When Li7Cu [Cmmm] is calculated with HSE06 hybrid DFT (remark: doubtful: it relaxed to a cell whose proportions differ from the given one's by over 8%), the computed bandgap energy is 0.00 eV.

When FeNbF₆ [Fm-3m, No. 225] (no spin) is calculated with DFT (PBEsol), the DOS near E_F (about ±0.4 eV) is 1.353 states/eV per atom and the E − E_FM (reference started ferromagnetic) is 1707 meV per Fe atom.

When Cr₃C₂ [Cmcm, No. 63] (-1.2% uniaxial strain along [010]) is calculated with optB86b-vdW, the DOS near E_F (about ±0.2 eV) is 0.761 states/eV per atom.

When Zr₂HfS₂Se₄ [P3m1, No. 156] (+1.5% biaxial strain in the (0001) plane, other dimensions held) is calculated with rVV10, the strain energy is 4.725 meV/atom and the average in-plane normal stress (+ tensile, − compressive) is 2.005 GPa.

When WNi₅Al₄ [P4/mmm, No. 123] (+3% biaxial strain in the (001) plane, other dimensions held) is calculated with v2-sregTM, the DOS near E_F (about ±0.2 eV) is 0.633 states/eV per atom.

When Pd₂Ge₃ [P6₃/mmc, No. 194] is calculated with DFT (PBEsol), the mean atomic volume is 17.3 A^3/atom.

When TiFeNi2 [I4/mmm] is calculated with DFT (PBEsol), the mean atomic volume is 11.5 A^3/atom.

We ran HSE12 on Mg4ZnCdO6 [C2] (+2% uniaxial strain along [010]) and found that its computed bandgap energy is 4.12 eV.

We ran DFT (PBEsol) on MgZnLa₂In₂ [Cmme, No. 67] (remark: doubtful: it relaxed to a cell whose proportions differ from the given one's by over 8%) and found that its DOS near E_F (about ±0.4 eV) is 0.935 states/eV per atom, its G_VRH is 22.38 GPa, its E_VRH is 58.31 GPa, its max. Γ phonon freq. (computed cell) is 272.6 cm^-1, its total energy with respect to the Immm-ordered phase is 13.54 meV/atom and its isotropic Poisson ratio (VRH) is 0.302.

We ran GFN1-xTB (tight binding) on M-carbon (C) and found that its frequency of the lowest Γ-point optical mode (negative values denote imaginary frequencies) is 467.0 cm^-1.

We ran PET-OMAD-S (machine-learned potential) on SrCuGe3 [I4mm] and found that its ΔE_f is -0.39 eV atom⁻¹.

We ran r2SCAN meta-GGA on Sn₃Si₆C [Imm2, No. 44] (+1% biaxial strain in the (001) plane) (remark: doubtful: the k-mesh, or the interpolation on it, may be too coarse) and found that its DOS near E_F (about ±0.2 eV) is 0.133 states/eV per atom.

We ran OFR2 on Fe₃GeO₄ [I-42m, No. 121] (at 3 GPa) (remark: not the ground state) and found that its DOS near E_F (about ±0.2 eV) is 0.468 states/eV per atom, its spin polarisation in the vicinity of the Fermi level is -99.99 % and its max. atomic spin moment m_s is 3.621 Bohr magnetons.

We ran PET-OMat-S (machine-learned potential) on Fe₄Ir₂GaSn [P-4m2, No. 115] and found that its mean atomic volume is 13.9 A^3/atom.

When Ta₃W₆Mo₂ [C2/m, No. 12] is calculated with HSE06 hybrid DFT, the mean atomic volume is 16.2 A^3/atom.

When HfRuGe [Pnma] (+1% biaxial strain in the (100) plane, other dimensions held) is calculated with r2SCAN meta-GGA, the mean nearest-neighbor separation is 2.611 angstrom, the d_min(Ru–first shell) is 2.492 angstrom and the longest center-to-vertex distance in the Ru coordination polyhedron is 2.553 angstrom.

We ran PET-OMat-S (machine-learned potential) on Mo2VSnSe8 [P3m1] (remark: doubtful: it includes the strain energy of another functional's geometry) and found that its ΔE_f is -0.37 eV atom⁻¹.

When CsTlSe [P4/nmm, No. 129] is calculated with AM05, the median optical transition energy is 3.597 eV.

We ran MACE-MPA-0 (machine-learned potential) on YGaO₃ [Pm-3m, No. 221] and found that its mean atomic volume is 11.3 A^3/atom.

We ran HSE06 hybrid DFT on Ba₂MgMoO₆ [P4/mmm, No. 123] (P4/mmm order with 67% unlike pairs) and found that its computed bandgap energy is 1.93 eV. Experimentally, Ba2MgMoO6 (Fm-3m) has a band gap of 2.7 eV (powder, diffuse reflectance).

When La₂CI₂ [P-3m1, No. 164] is calculated with r²SCAN+D3(BJ), the average electron effective mass is 0.57 m_0.

When TiNb3Co7Ni [R3m] is calculated with PET-OMat-S (machine-learned potential), the ΔE_f is -0.20 eV atom⁻¹.

We ran MACE-MPA-0 (machine-learned potential) on Pb4SSe3 [C2/m] and found that its mean atomic volume is 29.5 A^3/atom.

When VPt₄Si₅ [P3m1, No. 156] (+0.8% biaxial strain in the (0001) plane) is calculated with HSE06 hybrid DFT, the mean atomic volume is 16.1 A^3/atom.

When Ga₅AlN₂Sb₄ [C2, No. 5] is calculated with PET-MAD-S 1.6 (machine-learned potential), the mean atomic volume is 21.2 A^3/atom.

We ran r2SCAN meta-GGA on C₂H₂N₄O₁₂ [P2₁/c, No. 14] (-2.4% biaxial strain in the (010) plane) and found that its direction-averaged hole mass m_h (harmonic mean) is 3.224 m_0.

When C₁₂H₈O₄S₄ [C222₁, No. 20] (+1.2% biaxial strain in the (001) plane) is calculated with r²SCAN+D3(BJ) (remark: doubtful), the direction-averaged hole mass m_h (harmonic mean) is 8.775 m_0.

When Sr₂CaBi₂ [Cmc2₁, No. 36] (+2% biaxial strain in the (001) plane) is calculated with r2SCAN meta-GGA (remark: doubtful: it relaxed to a cell whose proportions differ from the given one's by over 8%), the computed bandgap energy is 0.92 eV.

When V3Co [Pm-3n] (+3% uniaxial strain along [110]) is calculated with SCAN+rVV10 (remark: doubtful: the average over energy may be far from the value at the Fermi level itself, and can even change the other way), the DOS near E_F (about ±0.2 eV) is 0.655 states/eV per atom.

We ran r²SCAN+D3(BJ) on VWS₃Se [P3m1, No. 156] and found that its mean atomic volume is 18.3 A^3/atom.

We ran HSE06 hybrid DFT on tetragonal SrHfO₃ (+0.75% uniaxial strain along [110]) and found that its computed E_g (direct) is 5.662 eV, its strain energy is 0.588 meV/atom and its axial stress under uniaxial loading (tensile positive) is 2.085 GPa. In experiments on SrHfO3 (Pnma), the band gap is 6.1 eV (film, spectroscopic ellipsometry).

When Ga2AlB2As5 [Cm] (+0.5% biaxial strain in the (010) plane) is calculated with DFT (PBEsol) (remark: doubtful: the gap is so narrow that the bands may be inverted), the direction-averaged hole mass m_h (harmonic mean) is 0.321 m_0.